Relaxed structures from a DFT study of In on Ta's site in SrBi2Ta2O9 (Cmc21)

They can include metastable forms and reference structures, such as a clean host or a free molecule. Learned potentials proposed many of the starting structures, and made any amorphous part.

A periodic cell (Bi16InO72Sr8Ta15, charge -2), relaxed in r2SCAN with forces of up to 0.15 eV/Å left:
112
Lattice="0 0 -11.1166 0 11.1055 -5.5583 12.5713 -2.7764 0" pbc="T T T"
O 10.37 8.442 -15.563
O 1.695 8.405 -15.383
O 6.291 8.425 -15.118
O 12.541 3.915 -14.089
O 8.618 4.601 -14.079
O 3.948 7.338 -14.086
Ta 10.464 4.182 -14.005
Ta 2.108 6.942 -14.021
Sr 0.044 9.722 -13.953
Bi 5.05 3.972 -13.52
Bi 7.554 6.757 -13.53
Bi 5.026 9.528 -13.52
O 10.396 2.672 -12.783
O 2.114 5.417 -12.813
O 10.375 8.215 -12.767
O 1.716 2.683 -12.597
O 10.871 5.486 -12.601
O 1.682 8.193 -12.572
O 6.323 2.694 -12.328
O 6.281 5.456 -12.335
O 6.299 8.228 -12.33
O 12.538 1.68 -11.367
O 8.632 0.977 -11.349
O 3.965 3.802 -11.302
O 8.615 6.552 -11.328
O 12.536 7.182 -11.294
O 3.969 9.293 -11.289
Ta 2.125 9.716 -11.265
Sr 0.044 1.39 -11.152
Ta 10.491 1.384 -11.228
Ta 2.115 4.158 -11.229
Sr 12.565 4.173 -11.184
Ta 10.471 6.936 -11.227
Bi 7.566 4.346 -10.761
Bi 7.573 -1.205 -10.728
Bi 5.038 7.119 -10.743
Bi 4.994 1.575 -10.618
O 2.175 0.11 -10.118
O 10.416 2.875 -9.99
O 2.116 5.702 -10.026
O 10.445 8.43 -9.985
O 1.629 2.944 -9.858
O 10.876 0.082 -9.832
O 10.846 5.611 -9.825
O 1.658 8.402 -9.813
O 6.286 0.084 -9.552
O 6.366 2.893 -9.562
O 6.302 5.658 -9.566
O 6.31 8.424 -9.545
O 8.62 -0.958 -8.563
O 12.467 -1.688 -8.536
In 2.154 1.421 -8.455
O 4.185 1.827 -8.524
O 12.539 3.886 -8.537
O 8.619 4.556 -8.527
Ta 2.097 6.97 -8.468
O 3.945 7.328 -8.545
Ta 10.5 -1.386 -8.438
Sr 0.005 4.155 -8.393
Ta 10.47 4.174 -8.439
Sr 0 9.729 -8.427
Bi 7.575 1.176 -7.959
Bi 5.023 3.901 -7.993
Bi 7.556 6.742 -7.968
Bi 5.038 9.548 -7.964
O 2.122 -0.255 -7.22
O 10.411 2.654 -7.215
O 2.099 5.471 -7.207
O 10.444 8.21 -7.226
O 1.651 8.249 -7.063
O 10.86 -0.069 -7.034
O 1.583 2.781 -6.966
O 10.877 5.47 -7.045
O 6.281 -0.103 -6.767
O 6.286 5.468 -6.752
O 6.301 8.215 -6.781
O 6.35 2.702 -6.742
O 8.617 0.976 -5.764
O 3.955 3.779 -5.773
O 8.633 6.538 -5.78
O 3.955 9.285 -5.812
Ta 10.476 1.39 -5.657
O 12.514 1.69 -5.685
Ta 2.108 4.131 -5.7
Ta 10.479 6.944 -5.663
O 12.552 7.2 -5.748
Ta 2.115 9.717 -5.682
Sr 0.021 1.378 -5.646
Sr 0.015 6.948 -5.629
Bi 7.56 -1.206 -5.18
Bi 5.057 1.56 -5.206
Bi 7.542 4.343 -5.214
Bi 5.05 7.104 -5.223
O 2.114 0.115 -4.455
O 10.37 2.898 -4.428
O 2.093 5.673 -4.437
O 10.868 0.066 -4.264
O 10.875 5.632 -4.267
O 1.703 2.866 -4.24
O 6.285 0.099 -4.003
O 6.305 2.875 -3.996
O 6.278 5.643 -3.989
O 8.632 -1.007 -2.994
O 0 1.139 -2.982
O 3.961 1.754 -3.003
Ta 10.484 -1.375 -2.884
Ta 2.113 1.394 -2.904
Sr 0.018 4.174 -2.865
Bi 7.552 1.215 -2.376
O 2.117 -0.151 -1.72
O 10.888 -0.084 -1.485
O 6.301 -0.129 -1.227

A periodic cell (Bi16InO72Sr8Ta15), relaxed in r2SCAN with forces of up to 0.19 eV/Å left:
112
Lattice="0 0 -11.1166 0 11.1055 -5.5583 12.5713 -2.7764 0" pbc="T T T"
O 10.347 8.45 -15.586
O 1.685 8.413 -15.398
O 6.254 8.421 -15.08
O 12.528 3.911 -14.131
O 8.602 4.576 -14.083
O 3.94 7.341 -14.103
Ta 10.473 4.173 -14.011
Ta 2.086 6.944 -14.041
Sr 0.021 9.717 -13.975
Bi 5.034 3.97 -13.46
Bi 7.517 6.785 -13.483
Bi 4.993 9.53 -13.5
O 10.387 2.666 -12.806
O 2.092 5.433 -12.828
O 10.36 8.204 -12.786
O 1.715 2.705 -12.632
O 10.849 5.484 -12.613
O 1.671 8.217 -12.611
O 6.335 2.688 -12.275
O 6.264 5.46 -12.288
O 6.255 8.224 -12.307
O 8.619 0.965 -11.353
O 12.522 1.686 -11.376
O 3.953 3.778 -11.346
O 8.588 6.562 -11.277
O 12.55 7.212 -11.343
O 3.942 9.226 -11.258
Ta 2.095 9.741 -11.287
Sr 0.03 1.407 -11.186
Ta 10.484 1.388 -11.236
Ta 2.103 4.169 -11.239
Sr 12.556 4.182 -11.204
Ta 10.456 6.943 -11.235
Bi 7.534 -1.243 -10.697
Bi 5.043 1.579 -10.7
Bi 7.565 4.347 -10.748
Bi 4.911 7.156 -10.722
O 2.266 0.132 -10.107
O 10.385 2.889 -10.012
O 2.129 5.714 -10.046
O 10.457 8.444 -10.005
O 1.585 2.95 -9.892
O 10.849 0.082 -9.84
O 10.845 5.632 -9.842
O 1.625 8.419 -9.844
O 6.249 0.071 -9.507
O 6.453 2.818 -9.515
O 6.293 8.332 -9.537
O 6.067 5.435 -9.427
O 12.462 -1.708 -8.558
O 4.121 2.232 -8.595
O 12.509 3.915 -8.592
O 8.603 4.582 -8.562
O 8.598 -1.01 -8.544
In 2.119 1.465 -8.474
Ta 10.462 4.191 -8.455
Ta 2.041 7.009 -8.489
O 3.907 7.35 -8.55
Ta 10.508 -1.395 -8.449
Sr 12.544 1.407 -8.428
Sr 12.564 6.986 -8.441
Bi 7.663 1.058 -7.943
Bi 5.315 3.857 -7.936
Bi 7.547 6.755 -7.931
Bi 4.996 9.489 -7.917
O 2.238 -0.207 -7.232
O 10.422 2.664 -7.226
O 1.963 5.526 -7.234
O 10.487 8.218 -7.249
O 10.861 -0.062 -7.057
O 10.874 5.483 -7.062
O 1.627 8.291 -7.087
O 1.53 2.798 -6.995
O 6.275 5.383 -6.77
O 6.275 -0.127 -6.734
O 6.443 2.617 -6.696
O 6.289 8.174 -6.747
O 3.973 3.938 -6.177
O 8.608 6.567 -5.854
O 8.629 0.925 -5.761
Ta 2.082 4.167 -5.775
O 3.936 9.243 -5.822
Ta 10.465 1.39 -5.667
O 12.541 1.683 -5.654
Sr 0.008 6.957 -5.656
Ta 10.471 6.954 -5.679
O 12.556 7.219 -5.721
Ta 2.098 9.741 -5.677
Sr 0.016 1.404 -5.64
Bi 7.545 -1.294 -5.17
Bi 5.108 1.46 -5.124
Bi 4.973 7.105 -5.136
Bi 7.614 4.311 -5.047
O 2.125 0.12 -4.461
O 10.336 2.91 -4.457
O 2.15 5.686 -4.475
O 10.859 0.079 -4.27
O 1.866 2.896 -4.291
O 10.833 5.638 -4.288
O 6.282 0.032 -3.986
O 6.315 2.851 -3.961
O 6.275 5.645 -3.971
O 8.618 -1.032 -2.977
O 0.024 1.193 -3.023
O 4.007 1.713 -2.955
Ta 10.484 -1.36 -2.897
Ta 2.138 1.405 -2.911
Sr 0.04 4.152 -2.892
Bi 7.579 1.151 -2.327
O 2.109 -0.124 -1.711
O 10.877 -0.076 -1.5
O 6.253 -0.123 -1.178

A periodic cell (Bi16InO72Sr8Ta15, charge -1, atomic moments summing to 0.9 μB), relaxed in r2SCAN with forces of up to 0.18 eV/Å left:
112
Lattice="0 0 -11.1166 0 11.1055 -5.5583 12.5713 -2.7764 0" pbc="T T T"
O 10.359 8.446 -15.579
O 1.694 8.41 -15.383
O 6.272 8.427 -15.097
O 12.535 3.912 -14.105
O 8.61 4.582 -14.091
O 3.945 7.333 -14.097
Ta 10.468 4.173 -14.004
Ta 2.096 6.937 -14.025
Sr 0.031 9.713 -13.954
Bi 5.045 3.978 -13.499
Bi 7.543 6.769 -13.511
Bi 5.01 9.524 -13.499
O 10.395 2.657 -12.799
O 2.109 5.412 -12.823
O 10.372 8.199 -12.781
O 1.72 2.68 -12.603
O 10.857 5.474 -12.6
O 1.68 8.19 -12.58
O 6.324 2.685 -12.309
O 6.278 5.455 -12.321
O 6.284 8.222 -12.317
O 12.534 1.673 -11.368
O 8.626 0.971 -11.346
O 3.964 3.792 -11.317
O 8.605 6.558 -11.305
O 12.542 7.19 -11.315
O 3.963 9.265 -11.275
Ta 2.117 9.72 -11.269
Sr 0.037 1.394 -11.159
Ta 10.486 1.382 -11.228
Ta 2.11 4.159 -11.231
Sr 12.563 4.17 -11.184
Ta 10.468 6.936 -11.226
Bi 7.583 4.359 -10.751
Bi 7.549 -1.218 -10.711
Bi 5.041 1.586 -10.691
Bi 5 7.119 -10.729
O 2.221 0.124 -10.122
O 10.409 2.884 -10.006
O 2.121 5.706 -10.038
O 10.448 8.438 -9.997
O 1.622 2.945 -9.864
O 10.861 0.082 -9.829
O 10.851 5.62 -9.828
O 1.651 8.408 -9.821
O 6.265 0.09 -9.53
O 6.392 2.878 -9.548
O 6.241 5.598 -9.519
O 6.306 8.389 -9.539
O 12.532 3.891 -8.553
O 12.462 -1.702 -8.548
O 8.605 -0.984 -8.55
In 2.118 1.426 -8.46
O 4.16 1.966 -8.508
O 8.618 4.567 -8.548
Ta 2.079 6.978 -8.473
O 3.936 7.329 -8.546
Ta 10.496 -1.395 -8.44
Sr 12.565 1.385 -8.4
Ta 10.469 4.175 -8.442
Sr -0.001 9.733 -8.425
Bi 7.556 6.758 -7.973
Bi 7.621 1.126 -7.944
Bi 5.156 3.882 -7.936
Bi 5.023 9.514 -7.942
O 2.173 -0.258 -7.239
O 10.409 2.648 -7.227
O 2.067 5.476 -7.225
O 10.459 8.2 -7.24
O 1.647 8.254 -7.067
O 10.86 -0.079 -7.04
O 1.566 2.779 -6.97
O 10.876 5.466 -7.046
O 6.279 -0.115 -6.752
O 6.284 5.425 -6.773
O 6.299 8.192 -6.766
O 6.401 2.662 -6.714
O 3.973 3.826 -5.893
O 8.623 0.948 -5.764
O 8.618 6.539 -5.808
O 3.948 9.261 -5.814
Ta 10.475 1.386 -5.659
O 12.521 1.683 -5.683
Ta 2.102 4.139 -5.722
Ta 10.469 6.942 -5.668
O 12.556 7.203 -5.738
Ta 2.107 9.723 -5.676
Sr 0.016 1.385 -5.633
Sr 0.012 6.948 -5.634
Bi 7.558 -1.242 -5.172
Bi 5.084 1.522 -5.164
Bi 5.009 7.118 -5.176
Bi 7.585 4.326 -5.129
O 2.123 0.12 -4.466
O 2.106 5.678 -4.454
O 10.358 2.902 -4.445
O 10.864 0.071 -4.261
O 1.76 2.877 -4.252
O 10.858 5.633 -4.272
O 6.286 0.072 -3.992
O 6.315 2.865 -3.971
O 6.277 5.645 -3.988
O 8.626 -1.02 -2.981
O 0.009 1.153 -2.996
O 3.979 1.739 -2.985
Ta 10.483 -1.374 -2.885
Ta 2.123 1.393 -2.903
Sr 0.026 4.161 -2.868
Bi 7.567 1.183 -2.359
O 2.12 -0.153 -1.724
O 10.883 -0.091 -1.484
O 6.273 -0.12 -1.202

A periodic cell (Bi16InO72Sr8Ta15), relaxed in r2SCAN with forces of up to 0.35 eV/Å left:
112
Lattice="0 0 -11.1166 0 11.1055 -5.5583 12.5713 -2.7764 0" pbc="T T T"
O 10.384 8.465 -15.566
O 1.737 8.442 -15.389
O 6.352 8.414 -15.091
O 12.559 3.955 -14.108
O 8.635 4.588 -14.078
O 3.971 7.356 -14.074
Ta 10.49 4.195 -14.009
Ta 2.118 6.965 -14.021
Sr 0.055 9.735 -13.983
Bi 7.557 6.794 -13.599
Bi 5.047 3.96 -13.461
Bi 5.018 9.519 -13.523
O 10.446 2.681 -12.793
O 2.109 5.447 -12.827
O 10.31 8.224 -12.773
O 1.683 2.692 -12.611
O 10.891 5.504 -12.613
O 1.689 8.236 -12.587
O 6.345 5.464 -12.34
O 6.32 8.233 -12.336
O 6.272 2.583 -12.237
O 3.954 3.785 -11.452
O 8.664 0.955 -11.367
O 0.002 4.447 -11.342
O 12.547 7.241 -11.335
O 4.001 9.265 -11.293
Ta 2.166 9.736 -11.273
Ta 10.511 1.397 -11.228
Ta 2.131 4.168 -11.247
O 8.649 6.43 -11.238
Sr 0.031 6.947 -11.204
Ta 10.546 6.962 -11.236
Bi 4.944 1.222 -11.098
Sr 0.055 1.412 -11.15
Bi 7.68 4.544 -10.778
Bi 5.037 7.109 -10.752
Bi 7.643 -1.216 -10.736
O 2.201 0.138 -10.126
O 10.446 2.907 -10.014
O 2.178 5.716 -10.046
O 10.427 8.445 -10.005
O 10.904 0.093 -9.834
O 1.728 2.948 -9.846
O 10.926 5.634 -9.839
O 1.687 8.431 -9.827
O 6.262 0.066 -9.711
O 6.353 8.393 -9.575
O 6.276 5.565 -9.516
O 5.327 2.427 -9.229
O 8.619 -0.863 -8.586
O 8.66 4.591 -8.566
O 0.027 6.673 -8.55
O 3.982 7.344 -8.565
O 12.472 -1.667 -8.5
In 2.189 1.429 -8.481
Ta 10.516 4.198 -8.459
Ta 2.107 6.983 -8.485
Ta 10.503 -1.363 -8.442
Sr 0.051 4.157 -8.406
Sr 0.034 9.752 -8.423
O 4.37 1.711 -8.295
Bi 7.503 1.187 -7.978
Bi 5.032 9.475 -8.029
Bi 7.601 6.796 -7.932
Bi 4.94 4.176 -7.74
O 2.231 -0.23 -7.237
O 10.478 2.688 -7.238
O 2.173 5.478 -7.229
O 10.468 8.237 -7.241
O 10.909 5.498 -7.063
O 1.7 8.263 -7.067
O 10.882 -0.056 -7.044
O 1.725 2.786 -6.971
O 6.274 -0.079 -6.783
O 6.322 8.251 -6.785
O 6.352 2.826 -6.694
O 6.299 5.55 -6.704
O 8.619 1.034 -5.888
O 8.649 6.579 -5.829
O 3.993 9.393 -5.843
Sr 0.053 1.433 -5.664
Ta 10.478 1.412 -5.691
O 12.56 1.683 -5.73
O 3.996 3.911 -5.665
Ta 2.1 4.173 -5.679
Ta 10.504 6.966 -5.675
Ta 2.13 9.731 -5.688
O 0 9.995 -5.744
Sr 0.026 6.969 -5.637
Bi 7.586 -1.214 -5.196
Bi 5.107 1.599 -5.189
Bi 7.593 4.33 -5.15
Bi 5.071 7.133 -5.187
O 2.146 0.139 -4.474
O 2.085 5.727 -4.452
O 10.4 2.908 -4.448
O 10.856 0.101 -4.292
O 10.867 5.65 -4.282
O 1.734 2.898 -4.239
O 6.327 0.106 -4.035
O 6.311 5.682 -3.996
O 6.376 2.86 -3.936
O 8.642 -0.968 -3.007
O 0 1.161 -3.035
Ta 10.509 -1.351 -2.897
Ta 2.116 1.417 -2.908
O 3.977 1.77 -2.931
Sr 0.018 4.199 -2.867
Bi 7.624 1.215 -2.424
O 2.102 -0.122 -1.727
O 10.913 -0.065 -1.501
O 6.305 -0.111 -1.287

A periodic cell (Bi16InO72Sr8Ta15), relaxed in r2SCAN with forces of up to 0.45 eV/Å left:
112
Lattice="0 0 -11.1166 0 11.1055 -5.5583 12.5713 -2.7764 0" pbc="T T T"
O 10.336 8.452 -15.544
O 1.685 8.43 -15.354
O 6.285 8.478 -15.101
O 12.531 3.936 -14.084
O 8.622 4.597 -14.128
O 3.954 7.343 -14.104
Ta 10.505 4.183 -13.982
Ta 2.096 6.954 -14.005
Sr 0.033 9.732 -13.931
Bi 5.051 4.027 -13.551
Bi 7.574 6.812 -13.52
Bi 4.98 9.557 -13.504
O 10.435 2.67 -12.776
O 2.1 5.434 -12.805
O 10.378 8.222 -12.761
O 1.71 2.676 -12.562
O 10.86 5.489 -12.58
O 1.679 8.197 -12.555
O 6.322 2.661 -12.423
O 6.315 5.464 -12.362
O 6.281 8.225 -12.335
O 8.65 0.973 -11.368
O 3.98 3.845 -11.411
O 0.003 4.425 -11.323
O 8.62 6.573 -11.3
O 12.562 7.21 -11.285
O 3.971 9.274 -11.303
Ta 10.499 1.38 -11.21
Ta 2.123 4.174 -11.217
Sr 0.011 6.939 -11.155
Ta 10.483 6.949 -11.198
Ta 2.111 9.723 -11.237
Sr 0.057 1.412 -11.113
Bi 7.59 -1.205 -10.774
Bi 5.113 1.588 -10.825
Bi 7.641 4.379 -10.826
Bi 4.996 7.169 -10.795
O 2.231 0.126 -10.077
O 10.445 2.884 -9.996
O 2.139 5.699 -10.005
O 10.449 8.444 -9.968
O 10.889 0.087 -9.812
O 1.767 2.942 -9.81
O 10.885 5.627 -9.817
O 1.694 8.41 -9.781
O 6.267 3.05 -9.702
O 6.356 0.157 -9.622
O 6.315 5.683 -9.603
O 6.289 8.414 -9.566
O 8.647 4.583 -8.609
O 12.473 -1.656 -8.516
O 8.619 -0.844 -8.538
O 12.563 3.887 -8.517
O 3.974 7.264 -8.527
Ta 10.515 -1.373 -8.416
In 2.17 1.413 -8.412
O 4.362 1.626 -8.426
Sr 0.049 4.147 -8.356
Ta 10.488 4.167 -8.431
Ta 2.104 6.968 -8.431
Sr 0.006 9.711 -8.391
Bi 5.001 4.304 -8.341
Bi 7.572 1.067 -7.984
Bi 7.612 6.721 -7.953
Bi 5.054 9.488 -7.977
O 5.286 2.227 -7.467
O 2.163 -0.268 -7.213
O 10.405 2.654 -7.216
O 2.131 5.461 -7.179
O 10.434 8.199 -7.215
O 10.855 -0.075 -7.011
O 10.878 5.468 -7.033
O 1.681 8.251 -7.029
O 1.687 2.764 -6.922
O 6.339 5.249 -6.916
O 6.307 -0.175 -6.774
O 6.318 8.169 -6.775
O 8.597 0.986 -5.767
O 8.627 6.493 -5.787
O 12.497 1.66 -5.686
O 12.548 7.223 -5.712
O 3.967 9.266 -5.745
Sr 0.018 1.42 -5.615
Ta 10.468 1.4 -5.645
Ta 2.16 4.137 -5.644
Sr 0.02 6.935 -5.622
Ta 10.497 6.952 -5.646
Ta 2.132 9.726 -5.644
O 3.968 3.783 -5.511
Bi 7.533 -1.213 -5.18
Bi 5.01 7.169 -5.158
Bi 7.663 4.404 -5.09
Bi 4.844 1.56 -5.024
O 2.169 0.137 -4.449
O 10.368 2.912 -4.424
O 2.058 5.705 -4.422
O 10.871 5.643 -4.253
O 10.833 0.073 -4.232
O 1.665 2.872 -4.2
O 6.312 2.848 -4.114
O 6.236 0.056 -3.955
O 6.334 5.694 -4.01
O 0.013 1.119 -2.964
O 3.939 1.787 -2.982
Ta 10.459 -1.369 -2.861
O 8.61 -1.017 -2.914
Ta 2.044 1.397 -2.865
Sr 0.008 4.187 -2.849
Bi 7.576 1.169 -2.447
O 2.123 -0.149 -1.686
O 10.915 -0.094 -1.466
O 6.286 -0.114 -1.208

A periodic cell (Bi36InO162Sr18Ta35, charge -2), relaxed in r2SCAN with forces of up to 0.10 eV/Å left:
252
Lattice="12.5713 8.3291 0 12.5713 -8.3291 0 0 0 -16.6749" pbc="T T T"
Bi 7.541 -1.222 -16.309
Bi 17.622 -1.22 -16.301
Bi 20.144 1.57 -16.267
Bi 7.561 4.34 -16.328
Bi 17.601 4.338 -16.306
Bi 4.99 1.575 -16.179
O 14.698 -2.637 -15.559
O 2.162 0.071 -15.645
O 10.45 -2.683 -15.532
O 22.953 0.088 -15.542
O 10.451 2.858 -15.523
O 14.69 2.861 -15.536
O 10.871 -5.481 -15.394
O 14.216 -5.397 -15.43
O 10.88 0.06 -15.395
O 14.26 0.075 -15.39
O 10.879 5.613 -15.395
O 14.27 5.598 -15.395
O 6.286 -2.678 -15.109
O 18.883 -2.66 -15.132
O 6.285 0.077 -15.097
O 18.875 0.103 -15.102
O 6.367 2.89 -15.109
O 18.849 2.876 -15.101
O 12.465 -7.229 -14.089
O 12.57 -1.639 -14.086
O 8.629 -0.997 -14.1
O 16.521 -0.983 -14.106
O 4.189 1.841 -14.089
O 21.182 1.815 -14.136
O 12.571 3.91 -14.089
O 8.634 4.563 -14.101
O 16.52 4.55 -14.101
Ta 10.493 -6.943 -13.996
Sr 12.574 -4.17 -13.962
Ta 10.475 -1.379 -14.009
Ta 14.676 -1.375 -14.011
In 2.152 1.418 -14.01
Sr 12.573 1.398 -13.984
Ta 10.478 4.183 -14.009
Ta 14.672 4.174 -14.006
Sr 12.615 6.952 -13.965
Bi 7.561 -4.356 -13.518
Bi 17.583 -4.417 -13.541
Bi 5.033 -1.566 -13.505
Bi 20.12 -1.578 -13.51
Bi 7.548 1.207 -13.522
Bi 17.603 1.211 -13.527
O 14.694 2.66 -12.769
O 10.442 -2.859 -12.743
O 14.692 -2.836 -12.732
O 2.118 -0.23 -12.724
O 22.959 -0.097 -12.733
O 10.451 2.693 -12.742
O 10.853 -5.609 -12.6
O 10.881 -0.056 -12.618
O 14.256 -0.056 -12.617
O 14.266 5.425 -12.573
O 10.881 5.492 -12.613
O 14.167 -5.536 -12.527
O 6.304 -2.87 -12.316
O 18.858 -2.85 -12.294
O 6.282 -0.096 -12.314
O 18.873 -0.087 -12.326
O 6.339 2.699 -12.297
O 18.851 2.678 -12.325
O 8.614 -4.555 -11.317
O 16.53 -4.561 -11.315
O 3.974 -1.821 -11.277
O 21.196 -1.798 -11.301
O 8.629 0.989 -11.326
O 16.52 0.995 -11.33
O 12.568 1.637 -11.301
O 12.549 7.167 -11.275
Sr 12.588 -6.959 -11.213
Ta 10.473 -4.173 -11.219
Ta 14.674 -4.206 -11.244
O 12.531 -3.874 -11.244
Ta 2.126 -1.399 -11.243
Sr 12.58 -1.391 -11.201
Ta 10.475 1.375 -11.229
Ta 14.675 1.373 -11.237
Sr 12.564 4.154 -11.187
Ta 10.476 6.926 -11.222
Bi 17.618 -1.23 -10.76
Bi 5.048 1.564 -10.752
Bi 7.541 4.345 -10.763
Bi 7.553 -1.223 -10.737
Bi 20.116 1.563 -10.743
Bi 17.602 4.342 -10.744
O 10.404 -2.686 -9.955
O 14.668 -2.672 -9.959
O 23.015 0.077 -9.954
O 10.443 2.852 -9.958
O 14.69 2.857 -9.974
O 2.117 0.069 -9.945
O 10.869 -5.5 -9.828
O 14.271 -5.479 -9.793
O 10.875 0.055 -9.836
O 14.264 0.063 -9.835
O 10.861 5.594 -9.825
O 14.239 5.584 -9.815
O 18.878 0.08 -9.551
O 6.31 -2.696 -9.54
O 18.836 -2.698 -9.537
O 6.274 0.083 -9.549
O 6.303 2.862 -9.54
O 18.847 2.856 -9.54
O 12.568 -7.193 -8.522
Ta 14.676 -6.93 -8.452
O 12.557 -1.632 -8.518
Ta 14.677 -1.385 -8.466
O 8.617 -0.99 -8.538
O 16.522 -1.003 -8.543
O 3.953 1.763 -8.543
O 21.195 1.77 -8.54
O 12.56 3.9 -8.51
Ta 14.669 4.185 -8.463
O 8.616 4.546 -8.515
O 16.523 4.543 -8.546
Ta 10.474 -6.93 -8.449
Sr 12.577 -4.15 -8.43
Ta 10.467 -1.376 -8.448
Sr 12.573 1.392 -8.424
Ta 10.462 4.173 -8.443
Sr 12.576 6.944 -8.434
Bi 7.543 -4.35 -7.966
Bi 17.605 -4.345 -7.972
Bi 5.033 -1.574 -7.963
Bi 20.115 -1.579 -7.968
Bi 7.543 1.208 -7.968
Bi 17.603 1.198 -7.97
O 10.448 -2.861 -7.183
O 14.685 -2.865 -7.19
O 2.115 -0.096 -7.192
O 23.027 -0.084 -7.181
O 10.443 2.686 -7.181
O 14.679 2.682 -7.196
O 10.88 -5.612 -7.055
O 10.869 -0.057 -7.055
O 14.258 -0.061 -7.061
O 10.878 5.493 -7.055
O 14.267 5.486 -7.052
O 14.267 -5.625 -7.042
O 6.303 -2.876 -6.771
O 18.838 -2.873 -6.769
O 6.266 -0.095 -6.776
O 18.876 -0.099 -6.772
O 6.301 2.683 -6.772
O 18.844 2.676 -6.769
O 8.628 -4.56 -5.77
O 16.519 -4.549 -5.775
O 3.949 -1.779 -5.776
O 21.197 -1.774 -5.773
O 8.616 0.999 -5.773
O 16.519 0.999 -5.781
Ta 10.475 -4.179 -5.672
Ta 14.672 -4.18 -5.675
O 12.57 -3.919 -5.749
Sr 12.573 -1.397 -5.655
Ta 10.465 1.373 -5.671
Ta 14.67 1.373 -5.689
O 12.563 1.632 -5.747
Sr 12.574 4.149 -5.654
Ta 10.474 6.927 -5.672
Ta 14.672 6.928 -5.678
O 12.571 7.183 -5.747
Sr 12.576 -6.955 -5.648
Bi 7.543 -1.206 -5.182
Bi 17.6 -1.212 -5.184
Bi 5.026 1.562 -5.187
Bi 20.116 1.563 -5.186
Bi 7.539 4.337 -5.185
Bi 17.604 4.336 -5.181
O 10.457 -2.696 -4.412
O 14.687 -2.686 -4.423
O 2.118 0.099 -4.443
O 23.031 0.08 -4.409
O 10.442 2.853 -4.407
O 14.68 2.855 -4.422
O 10.883 -5.497 -4.279
O 14.266 -5.491 -4.278
O 10.875 0.055 -4.282
O 14.259 0.059 -4.289
O 10.876 5.605 -4.282
O 14.268 5.61 -4.281
O 6.304 -2.686 -3.995
O 18.843 -2.681 -3.998
O 6.267 0.097 -3.999
O 18.872 0.095 -3.995
O 6.298 2.868 -4.002
O 18.849 2.865 -3.992
O 12.576 -7.191 -2.978
O 12.566 -1.631 -2.975
O 8.624 -1.009 -3.015
O 16.519 -0.997 -3.007
O 3.951 1.764 -3.012
O 21.204 1.771 -3
O 12.562 3.9 -2.987
O 16.518 4.535 -3.002
O 8.624 4.551 -3
Ta 10.483 -6.93 -2.89
Sr 12.581 -4.151 -2.867
Ta 10.469 -1.379 -2.896
Ta 14.671 -1.373 -2.902
Ta 2.102 1.392 -2.896
Sr 12.573 1.392 -2.877
Ta 10.473 4.176 -2.894
Ta 14.669 4.171 -2.9
Sr 12.573 6.944 -2.869
Bi 17.606 -4.355 -2.387
Bi 7.555 -4.348 -2.396
Bi 5.036 -1.568 -2.401
Bi 20.12 -1.563 -2.41
Bi 7.529 1.222 -2.393
Bi 17.608 1.215 -2.4
O 14.682 -2.857 -1.665
O 2.119 -0.141 -1.704
O 10.429 -2.861 -1.641
O 23.03 -0.093 -1.643
O 10.447 2.69 -1.629
O 14.686 2.678 -1.643
O 10.886 -5.619 -1.498
O 14.286 -5.617 -1.508
O 10.872 -0.06 -1.502
O 14.267 -0.06 -1.503
O 10.88 5.484 -1.503
O 14.237 5.461 -1.516
O 6.306 -2.886 -1.21
O 18.843 -2.863 -1.218
O 6.297 -0.133 -1.229
O 18.87 -0.105 -1.219
O 6.322 2.701 -1.215
O 18.851 2.678 -1.212
O 3.958 -1.824 -0.253
O 21.204 -1.78 -0.254
O 8.631 -4.556 -0.227
O 16.536 -4.526 -0.204
O 12.554 -3.88 -0.238
O 8.627 0.995 -0.213
O 16.52 1.007 -0.22
O 12.568 1.635 -0.196
O 12.561 7.184 -0.197
Ta 10.488 -4.177 -0.112
Ta 14.678 -4.168 -0.108
Sr 12.577 -1.386 -0.092
Ta 10.474 1.375 -0.115
Ta 14.673 1.376 -0.117
Sr 12.573 4.153 -0.089
Ta 10.479 6.937 -0.113
Ta 14.683 6.927 -0.12
Sr 12.606 -6.946 -0.046
